| formula | space group | case | theory | remark | result | experiment |
|---|---|---|---|---|---|---|
| Nb | - | - | DFT-PBEsol | - | unit cell dimension a 3.267 Å; density 8.851 g cm⁻³; mean nearest-neighbour (NN) spacing 2.829 Å | a = 3.294 Å, density 8.56 g/cm³ (288 to 293 K) |
| CoLiF4 | P2_1/c | [100] axis strained uniaxially by -2% | DFT-PBE | not the ground state | unit cell dimension a 5.419 Å; unit-cell parameter b 4.826 Å; unit-cell parameter c 5.607 Å; density 3.505 g cm⁻³; mean nearest-neighbour (NN) spacing 1.921 Å; shortest F nearest-neighbour distance 1.837 Å | CoLiF4 (P21/c): a = 5.447, c = 5.54 Å (Guinier X-ray powder diffraction, on the paper's own axes) |